DFT results

We ran DFT (r2SCAN) on Ge1 Li2 Se2 Sr3 (P$\bar{3}$m1) and found that its volume is 26 A^3/atom.

We ran r2SCAN+rVV10 on ZrTaO3F3 (Pnma) and found that its volume is 16 A^3/atom.

When Al7 Ga2 (R$\bar{3}$m) is calculated with DFT (r2SCAN), the volume is 16 A^3/atom.

We ran r2SCAN+rVV10 on Li4Mg3Zn9In4S20 (P1) and found that its volume is 21 A^3/atom.

When Ba3 H2 O6 Si2 (Pmn2$_{1}$) is calculated with r2SCAN+rVV10, the volume is 17 A^3/atom.

We ran DFT (r2SCAN) on Mg3BiN (Pm-3m) and found that its volume is 17 A^3/atom.

When O5 Pb1 Si2 (P2$_{1}$/c) is calculated with hybrid DFT (HSE06), the volume is 14 A^3/atom.

When Hf3Ti (P63/mmc) is calculated with DFT (r2SCAN), the volume is 21 A^3/atom.

When Hf2 N3 Zn1 (R3m) is calculated with DFT (r2SCAN), the volume is 12 A^3/atom.

When LaVO4 (P21/c) is measured, the volume is 13.91 Å³/atom (diffraction). When lanthanum vanadate (LaVO$_{4}$) (I4$_{1}$/a) is calculated with r2SCAN+U, the volume is 13 A^3/atom.

When N19 Nb18 (P$\bar{4}$m2) is calculated with DFT (r2SCAN), the volume is 11 A^3/atom.

When antiperovskite PbBa3N is calculated with DFT (r2SCAN), the volume is 34 A^3/atom.